Calculated properties

According to r²SCAN+D3(BJ), an atomically thin sheet of Sn2S3Se (space group Cm) (2-layer) (remark: doubtful) has an E_vac − E_CBM of 5.12 eV.
According to LDA, a neutral Sc monovacancy (V(Sc)) (site 2 of 2) in AlInSc2N4 (space group Cm) (32-atom simulation cell, with respect to the elemental phases) (remark: doubtful: it includes the strain energy of another functional's geometry) has a formation enthalpy of 9.71 eV.
At the HSE06@PBE level, an atomically thin sheet of 4H-plumbous iodide (space group P6_3mc) (3-layer) shows a computed electronic band gap of 2.98 eV. Experimentally, PbI2 (P63mc) has an optical gap of 2.58 eV (nanostructure, 3 layers, 3 nm, 4 K, exciton photoluminescence peak wavelength).
According to r²SCAN, a NbTaP2(100) slab (space group Imm2) (10.0 Å thick film) (remark: doubtful: it includes the strain energy of another functional's geometry) has a surface energy γ of 2.85 J/m2.
According to GGA-PBE, a neutral native Ca interstitial (Ca(i)) in Be2CaAs2 (space group P-3m1) (45-atom simulation cell, with respect to the elemental phases) (remark: doubtful) has a formation enthalpy of 1.96 eV.
At the PET-MAD-S 1.6 (machine-learned potential) level, a neutral H interstitial in NbSSe (space group Pm) (36-atom cell, from the pure elements) (remark: doubtful: it includes the strain energy of another functional's geometry) shows a formation enthalpy of -0.29 eV.
According to GGA-PBE, SnSi5Ge5C (space group Cm) has a computed electronic band gap of 0.18 eV.
According to GGA-PBEsol, a N substitutional on C (N(C)) in rock-salt zirconium(IV) carbide (space group Fm-3m) (substitution level 1/16) has an a of 4.661 Å, a ⟨d⟩ from the doped site to its 6 NNs of 2.330 Å and a ΔV/V (per-atom volumes) of -0.420 %.
At the r²SCAN level, Ni2Pt4Si3 (space group Amm2) (remark: doubtful: it includes the strain energy of another functional's geometry) shows a formation energy of -0.62 eV atom⁻¹.
At the MACE-MPA-0 (machine-learned potential) level, InSc4N5 (space group R-3m) shows a bulk modulus B of 183 GPa.
At the LDA+SOC level, alpha-germanium(II) sulfide shows a computed electronic band gap of 0.98 eV. Experiment gives it a band gap of 1.77 eV (B16).
According to r²SCAN, a Mg substitutional on Bi (Mg(Bi)) (site 2 of 2) in a sheet of InBi2SbS2Te4 (substitution level 1/4) has a substitution energy E_sub of -0.74 eV.
At the GGA-PBEsol level, a Cl substitutional on Se (Cl(Se)) (site 3 of 3) in a sheet of PdTa2Se6 (doped with 5.56% chlorine) shows a D(E) averaged from about 0.4 eV below to about 0.4 eV above E_F of 0.203 states/eV per atom.
At the rev-vdW-DF2 level, NiAl2O4 (nickel(II) aluminate) (space group Fddd) (remark: doubtful) shows a D(E) averaged from about 0.4 eV below to about 0.4 eV above E_F of 0.417 states/eV per atom and a degree of spin polarisation around E_F of -99.84 %.
According to r²SCAN, PtSn4-type Sn4Ir (remark: doubtful) has a D(E) averaged from about 0.2 eV below to about 0.2 eV above E_F of 0.401 states/eV per atom.
According to LAK, an atomically thin sheet of SnSb2Te4 (space group R-3m) (layer number N = 1) has a computed electronic band gap of 0.74 eV.
According to GGA-PBE, HfWO4 (space group P21) has a G_Hill of 95.17 GPa, a Young's modulus (Voigt–Reuss–Hill average) of 251.8 GPa, an isotropic Poisson ratio (VRH) of 0.323, a polycrystalline P-wave velocity of 5.850 km s⁻¹, a polycrystalline transverse sound velocity of 2.994 km s⁻¹ and a Debye temperature from elastic wave velocities of 447.4 K.
According to HSE06@PBE, a HgCdS2(11-20) slab (space group R3m) (6.2 Å thick film) has a computed electronic band gap of 2.16 eV.
According to GGA-PBEsol, a C11b AlCr2(110) slab (space group I4/mmm) (10.3 Å thick film) (remark: doubtful) has a workfunction of 4.97 eV.
According to SCAN, the (010) surface of GaAl3PAs3 (space group Cm) (6.0 Å film) has a computed min. direct gap of 0.587 eV.
At the GGA-PBEsol level, a film with its surfaces parallel to the (001) planes of Al3Ru2 (approximately 14 Å thick, with Ge on the outermost Al sites) shows a ⟨d_NN⟩ of 2.539 Å, a geometric thickness (center to center of the outermost atoms) of 12.69 Å and a nearest-neighbour separation between a substitutional atom and the host film of 2.523 Å.
At the rev-vdW-DF2 level, a PtZrSi(110) slab (space group F-43m) (8.6 Å thick film) (remark: doubtful: it includes the strain energy of another functional's geometry) shows a surface energy γ of 2.23 J/m2.
At the r²SCAN level, a neutral Ga vacancy in Be3Ga (space group P-6m2) (48-atom cell) shows a D(E) averaged from about 0.4 eV below to about 0.4 eV above E_F of 0.209 states/eV per atom.
At the rVV10 level, an atomically thin sheet of GeBi2Te4 (space group R-3m) (layer number N = 1) shows an E_vac − E_CBM of 4.31 eV.